Simulation summary

[r²SCAN] Pb4Mg3Se2Te5 [R3m]: reciprocal of the direction-averaged inverse hole effective mass = 0.962 m₀
[GGA-PBEsol] LiGaC [F-43m]: reciprocal of the direction-averaged inverse hole effective mass = 0.279 m₀, arithmetic mean of the Voigt and Reuss shear moduli = 125.7 GPa, VRH-averaged elastic modulus E = 284.3 GPa, elastic stiffness c11 = 340.6 GPa, elastic stiffness c12 = 22.57 GPa, elastic stiffness c44 = 107.3 GPa
[GGA-PBEsol] Hg2GeTe4 [I-42m]: reciprocal of the direction-averaged inverse hole effective mass = 0.095 m₀, arithmetic mean of the Voigt and Reuss shear moduli = 11.86 GPa, VRH-averaged elastic modulus E = 30.69 GPa, elastic stiffness c11 = 38.53 GPa, elastic stiffness c12 = 13.47 GPa [expt.: Hg2GeTe4 (I-4): hole mass 0.21 m_e (polycrystal, 323 K, density-of-states mass from Seebeck and Hall data)]
[r²SCAN] Al₃In₃SbAs₅ [Cm]: reciprocal of the direction-averaged inverse hole effective mass = 0.193 m₀, frequency of the highest optical mode at Γ in the computed cell = 360.3 1/cm, mixing energy relative to In₆SbAs₅ and Al₆SbAs₅ in the Cm structure = -3.260 meV per atom